Simulation summary

RhZnF6 in No. 148 by HSE -> computed Eg^dir 2.24 eV
OsCo3Pr2Si4 in No. 115 by r²SCAN -> cell volume per atom 16.2 Å³/atom
LiHC2O2 in P-1 by r2SCAN+rVV10 -> ΔHf -1.13 eV atom⁻¹
Mn2BaO4 in No. 11 by r2SCAN+U -> bulk modulus B 99 GPa
ordered CuBTe1.5S0.5 in No. 5 by HSE -> net magnetic moment μ 0.00 μB per atom
AsSe2 in C2 by diffusion Monte Carlo on cohesion (with LDA's fixed nodes) -> DMC atomization energy per atom 2.80 eV atom⁻¹
Cu2Si in No. 189 by r²SCAN -> D_calc 7.13 g/cm^3, E_compound − E_competing phases 96 meV atom⁻¹, E_coh 4.12 eV atom⁻¹, density of states at the Fermi level 0.22 per eV per atom
BeLi2Cl4(121) in No. 62 by r²SCAN -> γ_surf 0.21 J m-2
CrF5 in Pbcm by r2SCAN+U+rVV10 -> ΔHf -2.29 eV atom⁻¹; vs lab value: formation enthalpy -1244 kJ/mol (give or take 0.021, at 298 K, from gas-phase and heterogeneous equilibria)
CsLiCl2 in P4/nmm by r2SCAN+rVV10 -> D_calc 3.16 g/cm^3, E_compound − E_competing phases 3 meV atom⁻¹, E_coh 3.49 eV atom⁻¹
beta-As2Te3 in R-3m by HSE -> computed energy gap 0.53 eV; vs lab value: As2Te3 (C2/m): band gap 1.0 eV (298 K)
forsterite (Mg2SiO4) in Pnma by HSE -> computed Eg^dir 6.75 eV; vs lab value: band gap 8.8 eV (forsterite, 298 K, approximate value)